{"compound": "Mo2FeO4", "space_group": "I41/amd", "method": "r2SCAN+U", "density [g/cm³]": 6.07}
{"compound": "BaPbB2O6", "space_group": "R-3", "method": "PBE", "volume [Å³/atom]": 14.2}
{"compound": "Ta2CSe2", "space_group": "R-3m", "method": "r2SCAN+rVV10", "formation energy [eV/atom]": -0.92}
{"compound": "Mn2CoSb", "space_group": "Cmcm", "method": "r2SCAN", "volume [Å³/atom]": 15.2}
{"compound": "HgRb2", "space_group": "Fm-3m", "method": "PBE", "volume [Å³/atom]": 59.9}
{"compound": "zinc-blende MnSe", "space_group": "F-43m", "method": "HSE06", "calculated band gap [eV]": 3.26, "experiment": "MnSe (F-43m): band gap 3.4 eV (film)"}
{"compound": "AlAgSiS4", "space_group": "I-4", "method": "PBE", "volume [Å³/atom]": 22.6}
{"compound": "GaZnSbTe", "space_group": "R3m", "method": "r2SCAN+rVV10", "density [g/cm³]": 5.63, "energy above competing phases [meV/atom]": 18, "cohesive energy [eV/atom]": 2.86}
{"compound": "CaI2 (calcium iodide)", "space_group": "Pnnm", "method": "HSE06", "calculated least direct gap [eV]": 4.54}
{"compound": "NbTa2N3", "space_group": "P-62m", "method": "r2SCAN", "formation energy [eV/atom]": -1.34}
{"compound": "ZrPdF6", "space_group": "R-3", "system": "compare: mixture", "method": "LDA against the same mixture", "energy in LDA above the mixture of its competing phases [meV per atom]": 103}
{"compound": "bracewellite (chromium oxyhydroxide)", "method": "r2SCAN", "calculated least direct gap [eV]": 2.70}
{"compound": "Zn4RbAs3", "space_group": "P4/mmm", "method": "r2SCAN", "bulk modulus [GPa]": 38}
{"compound": "NbKSe2", "space_group": "P63/mmc", "method": "r2SCAN+rVV10", "formation energy [eV/atom]": -1.20}
{"compound": "CuUP2", "space_group": "I4/mmm", "method": "PBE", "magnetic moment [μB/atom]": 0.47, "experiment": "net moment 0.245 μB/atom (by magnetic measurements, on a single crystal)"}
{"compound": "GdNaCs2P2", "space_group": "Ibam", "method": "r2SCAN", "calculated least direct gap [eV]": 1.62}
{"compound": "RuV2O6", "space_group": "P21/c", "method": "r2SCAN", "volume [Å³/atom]": 10.0}
{"compound": "InPdLu", "space_group": "P-62m", "system": "without spin polarization", "method": "r2SCAN", "shear modulus [GPa]": 32, "Young's modulus [GPa]": 88}
{"compound": "Na2Sb3F11", "space_group": "C2/m", "method": "r2SCAN+rVV10", "formation energy [eV/atom]": -2.57}
{"compound": "LiNiPO4 (lithium nickel phosphate)", "space_group": "Pc", "system": "element: Li", "method": "r2SCAN+U", "energy above rivals once emptied of Li [meV per atom]": 187}
{"compound": "AuK3S2", "space_group": "Ibam", "method": "HSE06", "calculated band gap [eV]": 3.24}
{"compound": "Cr4Tl3O12", "space_group": "R3", "method": "r2SCAN+U", "calculated least direct gap [eV]": 2.26}
{"compound": "TiO", "space_group": "P-62m", "method": "r2SCAN+U", "bulk modulus [GPa]": 191}
{"compound": "B4O5S", "space_group": "Cc", "method": "PBE", "volume [Å³/atom]": 21.3}